Calculated properties

| Crystal | Symmetry | System | Functional | Remark | Result | experimental value |
|---|---|---|---|---|---|---|
| Y4Mn3ZnO12 | P-1 | - | PBE+U | - | largest spin moment on one atom 3.890 μB | - |
| CrN | I4/mmm | +2.4% biaxial strain in the (001) plane, other dimensions held | LDA | - | largest spin moment on one atom 1.686 μB; energy relative to the unstrained cell 21.40 meV/atom; mean in-plane stress, positive in tension 16.66 GPa | unstrained CrN (orthorhombic, Pnma): ordered moment 2.4 μB (for Cr) |
| LiCuV2O4 | Imma | - | r²SCAN | - | largest spin moment on one atom 2.170 μB | - |
| MgFeF4 | Cmmm | -2.25% uniaxial strain along [001], other dimensions held | B3LYP | - | largest spin moment on one atom 3.729 μB | - |
| BaFe2TiO6 | R3 | +2% uniaxial strain along [0001] | PBE | - | largest spin moment on one atom 3.523 μB; hole mass (harmonic mean over directions) 1.734 m_e | - |
| VNiCuO4 | Cmcm | - | PBE+U | - | largest spin moment on one atom 1.790 μB | - |
| CrNiAgF6 | C2/c | - | r²SCAN | - | largest spin moment on one atom 2.860 μB | - |
| Mn3K2Cs2O5 | P-1 | - | PBE+U | - | largest spin moment on one atom 4.530 μB | - |
| CrYO3 | R-3c | -1.5% biaxial strain in the (0001) plane | WC+U | - | largest spin moment on one atom 2.606 μB | unstrained CrYO3 (Pnma): ordered moment 2.96 μB (for Cr, 4.2 K) |
| H12CuSnN2O6 | P-1 | -3% biaxial strain in the (100) plane | PBEsol+D3(BJ) | - | largest spin moment on one atom 0.600 μB | - |
| RuSrO3 | Imma | - | HSE06 | - | largest spin moment on one atom 1.143 μB | RuSrO3 (Pnma): ordered moment 1.4 μB (for Ru, neutron powder diffraction) |
| CoMnOS | Cm | +2% uniaxial strain along [010] | TPSS | - | largest spin moment on one atom 3.773 μB | - |
| MnLi2F6 | P-3m1 | +2% biaxial strain in the (0001) plane, other dimensions held | PBEsol | - | largest spin moment on one atom 2.731 μB; energy relative to the unstrained cell 1.800 meV/atom; mean in-plane stress, positive in tension 2.336 GPa | - |
| Nb2TiHfO8 | C222 | - | vdW-DF-cx | - | largest spin moment on one atom 0.501 μB | - |
| Mo2VLiO8 | C2/c | - | r²SCAN | - | largest spin moment on one atom 1.750 μB | - |
| VPBr | - | 2D slab | LDA | doubtful: the smearing may have much effect on the result | largest spin moment on one atom 0.000 μB | - |
| FeBi2AlO6 | R3 | - | PBE0 | - | largest spin moment on one atom 4.194 μB | - |
| Na2Mn3InO8 | R-3m | - | r²SCAN | - | largest spin moment on one atom 3.340 μB | - |
| monoclinic NiNaO2 | - | -3.6% biaxial strain in the (001) plane | r²SCAN | - | largest spin moment on one atom 0.822 μB; mean in-plane stress, positive in tension -13.05 GPa | unstrained NiNaO2 (monoclinic Jahn-Teller distorted layered structure, C2/m): ordered moment 1 μB (powder, for Ni, neutron diffraction) |
| BiFeSrBaO6 | F-43m | - | revTPSS | not the ground state | largest spin moment on one atom 2.509 μB | - |
| MnV8Y3Ge10 | Cm | - | PBE | - | largest spin moment on one atom 2.590 μB | - |
| FeNaO2 | C2/m | -2% uniaxial strain along [001] | r²SCAN | - | largest spin moment on one atom 4.066 μB | unstrained FeNaO2 (β, Pna21): ordered moment 4.2 μB (for Fe, 290 K) |
| FeCrLu2O6 | P21/c | - | PBE+U | - | largest spin moment on one atom 4.270 μB | - |
| CrNaO2 | C2/m | at 4 GPa | RPBE | - | largest spin moment on one atom 2.703 μB | - |